DFT results

MACE-MPA-0+D3(BJ) (machine-learned potential) run on C3H5NS2 (P-1), at a pressure of 6 GPa finished: atomic volume = 9.2 Å3/atom; vs expt.: C3H5NS2 (P-1) at ambient pressure: volume = 11.34 Å³/atom (120 K, diffraction)
r2SCAN meta-GGA run on LaLu2TaO7 (Cmcm) finished: hole conductivity effective mass (directional harmonic mean) = 1.487 m_0, median of the energy distribution of optical transitions = 9.189 eV